First-principles data

Formula & System & Functional & Remark & Highest zone-center phonon [cm⁻¹] & lab value \\
\hline
wurtzite cadmium oxide & [1-100] axis strained by +2%, remaining dimensions unchanged & PBEsol & without LO-TO splitting & 419 & unstrained CdO (rocksalt, Fm-3m): highest zone-centre phonon 262 cm⁻¹ (infrared measurements) \\
cubic zirconium carbide & +3% equibiaxial strain in (110) & PET-OMAD-S (machine-learned potential) & without LO-TO splitting & 412 & unstrained ZrC (Fm-3m): zone-centre TO phonon 13 THz, or 434 cm⁻¹ (zone-centre optical mode, TO and LO not distinguished) \\